Computed values

Crystal	Symmetry	Case	Functional	Result	experimental value
D03 Fe3Ga	-	Si replacing Fe (next to 8 Fe), dopant: Si, 8.33%	PBEsol	unit-cell parameter a 5.646 Å; ⟨d⟩ from the doped site to its 8 NNs 2.398 Å; atomic volume change ΔΩ/Ω_0 -1.069 %	-
Sc2Au3Ag (110)	P4mm, tetragonal	film 7.4 angstroms in thickness	HSE06	theoretical energy band gap 0.00 eV	-
MoPt2Ge3	Pmc21	-	WC	DOS within ~0.4 eV of E_F 0.270 states/eV per atom	-
Hf2TaS4Se2	C2/m, monoclinic	two-dimensional (2D) nanosheet, 4 ML	r²SCAN+D3(BJ)	cleavage energy E_cl 0.39 J m⁻²	-
chalcopyrite silver gallium sulfide	I-42d, tetragonal	O replacing S, 1 out of 16	PBEsol	theoretical widest gap in the density of states around E_F 0.812 eV; theoretical E_LUMO − E_HOMO 0.812 eV	undoped AgGaS2 (chalcopyrite, I-42d): band gap 2.64 eV (298 K, direct)
lead selenide (PbSe)	Cmcm, orthorhombic	-	r2SCAN	volume 29.8 Å^3/atom	PbSe (Fm-3m): volume 28.71 Å³/atom (diffraction)
SiSbTe3	R-3, rhombohedral	-	HSE06+D3	theoretical energy band gap 1.00 eV	band gap 0.6 eV (powder, optical absorption edge)
Sr4Ag	I4/m	(001) surface, 8.1 Å film	r2SCAN	WF 2.65 eV	-